First-principles data

Within PBEsol, YCl$_{3}$ in P6$_{3}$/m is found to have a calculated electronic band gap of 3.99 eV. NaInO in F$\bar{4}$3m was studied in SevenNet-0 (machine-learned potential) (remark: without LO-TO splitting), where its ω$_{max}$(Γ) equals 167 cm^-1. Within PBEsol, Fe$_{2}$CoNi in P4/mmm (+1% biaxial strain in the (100) plane) is found to have a c-axis length of 5.359 Å, a mass per unit volume of 8.675 g/cm3, an average nearest-neighbour interatomic distance of 2.426 Å, a d$_{min}$(Co–first shell) of 2.424 Å, a longest Co–X distance (X = first-shell neighbor) of 2.904 Å and an ε$_{zz}$ (z normal to the (100) plane) of -1.900 %. Within r2SCAN, Sr$_{3}$MgNb$_{2}$O$_{9}$ in P$\bar{3}$m1 (remark: without LO-TO splitting) is found to have an ω$_{max}$(Γ) of 854 cm^-1. Within PBE, Au2NiIn in Pmmm (remark: without LO-TO splitting) is found to have an ω$_{max}$(Γ) of 181 cm^-1. Ta$_{3}$N$_{5}$ in Imm2 (+3% biaxial strain in the (001) plane) was studied in r2SCAN, where its mean atomic volume equals 12.1 Å³ per atom. In the lab, unstrained Ta3N5 (Cmcm) shows a volume of 12.82 Å³/atom (diffraction). Li4MoFe3P4 in Amm2 was studied in SevenNet-l3i5 (machine-learned potential), where its ΔE$_{f}$ equals -0.63 eV atom⁻¹. Within PBE, Ni$_{9}$Sn$_{2}$Sb in I4/mmm (+3% uniaxial strain along [100], other dimensions held) is found to have a calculated electronic band gap of 0.00 eV. Within TASK, NiCO3 in R-3c is found to have a calculated lowest direct bandgap of 2.701 eV. Within PBE, SnSi3O8 in P2/m is found to have a calculated lowest direct bandgap of 2.806 eV. Y$_{3}$Al$_{2}$InN$_{6}$ in P31m was studied in PBEsol, where its elastic stiffness coefficient c$_{13}$ equals 109.3 GPa, its elastic stiffness coefficient c$_{33}$ equals 166.2 GPa, its elastic stiffness coefficient c$_{44}$ equals 44.28 GPa, its isotropic Poisson ratio (VRH) equals 0.352, its isotropic aggregate V$_{P}$ equals 6.280 km s⁻¹ and its transverse acoustic velocity v$_{T}$ in polycrystalline form equals 3.003 km s⁻¹. Within PBEsol, an ultrathin sheet of Bi$_{2}$S$_{3}$ (-2% biaxial strain in its plane) is found to have a reciprocal of the direction-averaged inverse hole effective mass of 0.460 mₑ, a strain energy of 4.533 meV atom⁻¹ and a mean in-plane 2D stress (positive = tensile) of -1.091 N/m.